Simulation summary

| crystal | symmetry | measured | functional | V/N [Å³ per atom] |
|---|---|---|---|---|
| MgY$_3$La$_3$S$_8$ | No. 166 | - | r2SCAN | 24.2 |
| Ir$_3$LaRa$_4$O$_{12}$ | No. 12 | - | r2SCAN | 15.8 |
| FeV$_3$Ta$_2$ | No. 166 | - | r2SCAN | 14.4 |
| BiCa$_2$As | No. 123 | - | r2SCAN+rVV10 | 26.6 |
| La5Mg4Al4 | I4/m | - | r2SCAN | 27.9 |
| RuRh2Pt | P4/mmm | - | r2SCAN | 14.0 |
| Fr2Np(AsO4)2 | I41/amd | - | r2SCAN+U | 19.1 |
| NaV2O4 | Pmc21 | NaV2O4 (C2/c): volume 11.58 Å³/atom (293 K, diffraction) | r2SCAN+U | 10.1 |